DFT results

With DD-RSH-CAM, we obtain for tungstenite (tungsten disulfide) (P6₃/mmc) (P = 3 GPa) a computed band gap of 1.3 eV. Experimentally, WS2 (P63/mmc) at ambient pressure has a band gap of 1.35 eV (indirect, bulk).
Calculations on ZnSiS₃ (R-3) with evGW0@r2SCAN yield a computed band gap of 3.1 eV.
Calculations on HfTiLi (P4/nmm) with HSE06 yield a computed band gap of 0.0 eV.
With HSE06, we obtain for body-centered tetragonal indium (+1.6% [110] uniaxial strain, lateral dimensions fixed) a computed band gap of 0.0 eV. In experiments on unstrained In (I4/mmm), the band gap is 0 eV (a metal, no gap).
Calculations on Al₄InP₄As (R3m) (+2% [1-100] uniaxial strain, lateral dimensions fixed) with AM05 yield a computed band gap of 1.2 eV.
With HSEsol, we obtain for HgTe (F-43m) (+2% uniaxial strain along [111]) a computed band gap of 0.0 eV. When unstrained HgTe (zincblende, F-43m) is measured, the band gap is 0.0 eV (298 K, zero-gap, direct).
Calculations on RbNaCdTe2 (I-4m2) with DD-r2SCANH yield a computed band gap of 2.3 eV.
Calculations on TiS2 (R-3m) (on the lattice of HfS2) with r2SCAN+D3(BJ) yield a computed band gap of 0.5 eV. Measurements on unstrained TiS2 (CdI2 type, P-3m1) find a band gap of 0.3 eV (single crystal).